Simulation summary

With MACE-MPA-0 (machine-learned potential), we obtain for HfNiSi₂ (space group P4/mmm) a polycrystalline shear modulus in the Voigt-Reuss-Hill approximation of 56.81 GPa, an aggregate Young's modulus Y (VRH) of 153.8 GPa, an elastic constant C11 of 206.6 GPa, an elastic constant C12 of 154.9 GPa, an elastic constant C13 of 145.0 GPa and an elastic constant C33 of 282.6 GPa.
Calculations on SbB5N6 (space group Amm2) with PBE+D3 (remark: doubtful) yield an electronic density of states near the Fermi level (within about 0.4 eV) of 0.221 states/eV per atom.
With WC, we obtain for MgGa₂As₂ (space group R-3m) an electronic density of states near the Fermi level (within about 0.2 eV) of 0.087 states/eV per atom.
Calculations on ordered Mg₀.₂₅Zn₀.₇₅O (space group Pm) with DFT-HSE06 (remark: doubtful: it includes the strain energy of another functional's geometry) yield an E − E(Cc ordering) of 0.015 meV atom⁻¹.
With DFT (LDA), we obtain for FePtNi₂ (space group Pmm2) an electronic density of states near the Fermi level (within about 0.2 eV) of 0.950 states/eV per atom, a spin polarisation near the Fermi level of -57.29 % and a maximum local spin moment of 2.947 Bohr magnetons.
Calculations on Pt₃SSe₅ (space group P3m1) (+2% biaxial strain in the (0001) plane) with optB88-vdW yield an electronic density of states near the Fermi level (within about 0.2 eV) of 0.208 states/eV per atom.
Calculations on IrCoSi₄ (space group R-3m) with DFT-PBE yield an atomic volume of 14 A^3/atom.
With DFT (LDA), we obtain for Ti₅Sn₃ (space group P6₃/mcm) an electronic density of states near the Fermi level (within about 0.4 eV) of 0.985 states/eV per atom.
Calculations on SrCaSn₂O₆ (space group P4/mmm) with PBE+rVV10L (remark: doubtful: it includes the strain energy of another functional's geometry) yield a formation enthalpy of -2.2 eV/atom.
Calculations on rock-salt PbTe (space group Fm-3m) with GW (G0W0 from PBE) yield a calculated minimum direct energy gap of 0.924 eV. Measurements on it find a smallest direct gap of 0.32 eV (rocksalt, 300 K, direct).
With DFT (LDA), we obtain for Al4As3Sb (space group Pmm2) (remark: doubtful) an average electron effective mass of 0.24 mₑ.
With HSE03, we obtain for Ba3ZrTi2O9 (space group P4/mmm) (-3% biaxial strain in the (100) plane) a calculated band gap of 3.0 eV.
With revTPSS, we obtain for Al₂O₃ (space group R3m) (+0.75% biaxial strain in the (0001) plane) an atomic volume of 9 A^3/atom. When unstrained Al2O3 (R-3c) is measured, the volume is 8.47 Å³/atom (diffraction).
With DFT-PBEsol, we obtain for WMoSe₂Te₂ (space group P3m1) (+2.25% biaxial strain in the (0001) plane) a hole conductivity effective mass (directional harmonic mean) of 0.868 mₑ.
With DFT-PBE, we obtain for TaW4 (space group Fmmm) an electronic density of states near the Fermi level (within about 0.2 eV) of 0.387 states/eV per atom.
Calculations on double perovskite Ba₂NaOsO₆ with DFT-r2SCAN yield a calculated band gap of 0.0 eV.
With DFT-PBE, we obtain for ZrW₂TiSi₄ (space group Pmm2) (remark: doubtful: it includes the strain energy of another functional's geometry) a formation enthalpy of -0.2 eV/atom.
With DFT-PBEsol, we obtain for Sn3GeO8 (space group I-42m) a calculated band gap of 1.0 eV.
With DFT-PBEsol, we obtain for SnGeSi3 (space group Cm) (remark: doubtful: the gap is so narrow that the bands may be inverted) an average electron effective mass of 0.24 mₑ.
With PBE0@PBE, we obtain for Ag2H6SeSO10 (space group P1) a calculated band gap of 4.4 eV.
Calculations on CaMn₂PbO₆ (space group Amm2) with PBE+U yield an atomic volume of 12 A^3/atom.
With DFT-PBEsol, we obtain for GdB₆ (space group Pm-3m) a maximum local spin moment of 6.615 Bohr magnetons. In experiments on it, the ordered moment is 6.9 μB (for Gd, by neutron diffraction).
Calculations on ordered In₀.₄Ga₀.₆P (space group C2) with GFN1-xTB (tight binding) (remark: without LO-TO splitting) yield a highest-frequency Γ mode without LO–TO splitting of 354 cm-1.
Calculations on ScP₂S₄Br (space group P4/mmm) with SCAN (remark: doubtful: it includes the strain energy of another functional's geometry) yield a formation enthalpy of -0.5 eV/atom.
Calculations on ordered CdSe₀.₂₅Te₀.₇₅ (space group Pm) with DFT-HSE06 yield a calculated band gap of 1.4 eV.
Calculations on CsTmCrO₄ (space group Imm2) with PBE+U yield a lattice constant a of 6.220 angstrom, a lattice constant b of 9.623 angstrom and a lattice parameter c of 10.49 angstrom.
Calculations on Al4TeSeP2 (space group Fmm2) with SevenNet-l3i5 (machine-learned potential) (remark: without LO-TO splitting) yield a highest-frequency Γ mode without LO–TO splitting of 420 cm-1.
With DFT-PBEsol, we obtain for Pb₂BiVO₆ (space group Amm2) an atomic volume of 17 A^3/atom. When Pb2BiVO6 (Pc) is measured, the volume is 16.36 Å³/atom (diffraction).
With EAM (force field), we obtain for CuAl₅ (space group Amm2) (remark: doubtful: it relaxed to a cell whose proportions differ from the given one's by over 8%) a wavenumber of the lowest-lying optical phonon at the Brillouin zone centre (negative if imaginary) of 91.05 cm-1.
Calculations on Li₆O₂ClBr (space group P4/mmm) with SevenNet-0 (machine-learned potential) yield a formation enthalpy of -1.8 eV/atom.
With DFT-PBE, we obtain for ordered Mg₀.₅Cd₀.₅Se (space group P3m1) (P3m1 order with 25% unlike pairs) an atomic volume of 28 A^3/atom.
With WC, we obtain for CdSn2Se2Te (space group C2) (C2 order with 50% unlike pairs) a calculated band gap of 0.0 eV.